{"compound": "Ti2YN3", "space_group": "I4/mmm", "method": "PET-MAD-S 1.6 (machine-learned potential)", "lowest zone-center optical phonon frequency (negative if imaginary) [cm-1]": 80.10}
{"compound": "Al2Ga3BAs6", "space_group": "P3m1", "method": "LDA", "E_f [eV per atom]": -0.20}
{"compound": "Mn4Mg4Si3Ge", "space_group": "I4mm", "method": "SevenNet-0 (machine-learned potential)", "remark": "not the ground state", "E_f [eV per atom]": -0.17}
{"compound": "Cu2SbTe", "space_group": "P-6m2", "method": "mBEEF", "cell volume per atom [Å³ per atom]": 19.3}
{"compound": "GeSe", "space_group": "R-3m", "system": "+3.6% shear strain between [1-100] and [11-20]", "method": "HSEsol", "calculated E_gap [eV]": 0.00, "observed": "unstrained GeSe (Pnma): band gap 1.13 eV (single crystal, room-temperature absorption)"}
{"compound": "LaNb2Ir2", "space_group": "Fmmm", "method": "HSE06", "cell volume per atom [Å³ per atom]": 21.0}
{"compound": "FeSi", "space_group": "Pm-3m", "system": "at 6 GPa", "method": "PBEsol", "DOS near EF (about ±0.2 eV) [states/eV per atom]": 0.363, "average electron speed at the Fermi level [10⁵ m/s]": 1.923, "polycrystalline shear modulus in the Voigt-Reuss-Hill approximation [GPa]": 138.4, "aggregate Young's modulus Y (VRH) [GPa]": 357.8, "C11 [GPa]": 504.7, "C12 [GPa]": 179.4, "observed": "FeSi (P213) at ambient pressure: shear modulus 116.5 GPa (ultrasonic interferometry with synchrotron X-rays), Young's modulus 312 GPa (polycrystal, 273 K, flexural resonance)"}
{"compound": "Zn5Cd2Te7", "space_group": "R3m", "method": "MS-B86bl", "remark": "doubtful: it includes the strain energy of another functional's geometry", "E_f [eV per atom]": -0.42}
{"compound": "HgCd4Se5", "space_group": "R3m", "method": "MACE-MPA-0+D3(BJ) (machine-learned potential)", "incompressibility [GPa]": 44}
{"compound": "Rb2I2Br3Cl", "space_group": "R3m", "method": "r2SCAN", "mh* (harmonic average over directions) [m_0]": 1.365, "max. Γ phonon freq. (computed cell) [cm-1]": 226.0, "mixing enthalpy with respect to R-3m RbIBr2 and R-3m RbICl2 [meV/atom]": 2.847}
{"compound": "TaTi2MoP4", "space_group": "Pmm2", "method": "PET-OMat-S (machine-learned potential)", "E_f [eV per atom]": -0.92}
{"compound": "Ga2SrGe2", "space_group": "P-3m1", "method": "r2SCAN", "DOS near EF (about ±0.2 eV) [states/eV per atom]": 0.150, "free-carrier plasma energy averaged over all directions [eV]": 2.446, "basal-plane Drude plasma energy ħω_p [eV]": 2.694, "c-axis Drude plasma frequency [eV]": 1.854, "⟨ρλ⟩ (orientational average) [10⁻¹⁶ Ω m²]": 53.51, "ρ0λ within the basal plane [10⁻¹⁶ Ω m²]": 46.12}
{"compound": "SnZnK2Te4", "space_group": "I-42m", "method": "HSE06", "calculated E_gap [eV]": 1.36}
{"compound": "MoYO4", "space_group": "C2/c", "method": "r2SCAN", "theoretical density [g/cm³]": 5.660, "avg. NN distance rNN [Å]": 1.937, "unit-cell edge length a [Å]": 6.953, "lattice constant b [Å]": 11.01, "cell length c [Å]": 5.057, "lattice parameter β (conventional cell) [degrees]": 131.0}
{"compound": "ZrHfS4", "space_group": "P2/m", "method": "r2SCAN+rVV10", "cell volume per atom [Å³ per atom]": 22.9}
{"compound": "Zn2Hg2BeSe5", "space_group": "I-4m2", "system": "ε_[100] = +1.2%, uniaxial", "method": "PET-OMAD-S+D3(BJ) (machine-learned potential)", "lowest zone-center optical phonon frequency (negative if imaginary) [cm-1]": 25.02}
{"compound": "AuCuAg2Sb2", "space_group": "P-4m2", "method": "optB88-vdW", "cell volume per atom [Å³ per atom]": 20.6}
{"compound": "K3P (tripotassium phosphide)", "space_group": "P6/mmm", "method": "r2SCAN", "E_f [eV per atom]": -0.28}
{"compound": "InBSb2", "space_group": "Pmm2", "method": "PBEsol+SOC", "remark": "doubtful", "average electron speed at the Fermi level [10⁵ m/s]": 8.938}
{"compound": "MnAuF6", "space_group": "R-3", "method": "LDA", "cell volume per atom [Å³ per atom]": 11.5}
{"compound": "Zn2Ti3Si", "space_group": "P4/mmm", "method": "HSEsol", "DOS near EF (about ±0.2 eV) [states/eV per atom]": 0.552}
{"compound": "TaVCSe2", "space_group": "P3m1", "system": "biaxially strained by +1.5% in the (11-20) plane, cell otherwise fixed", "method": "vdW-DF-C09", "DOS near EF (about ±0.2 eV) [states/eV per atom]": 0.236, "strain energy per atom [meV/atom]": 3.872, "half-trace of the in-plane stress tensor (compression negative) [GPa]": 2.579}
{"compound": "AgRh2Y3", "space_group": "P4/mmm", "system": "(001) biaxial strain, ε = -1.5%", "method": "PET-OMAD-S (machine-learned potential)", "strain energy per atom [meV/atom]": 3.630, "half-trace of the in-plane stress tensor (compression negative) [GPa]": -1.884}
{"compound": "Ag2RbFrTe2", "space_group": "C2/m", "method": "PET-MAD-S 1.6 (machine-learned potential)", "cell volume per atom [Å³ per atom]": 37.0}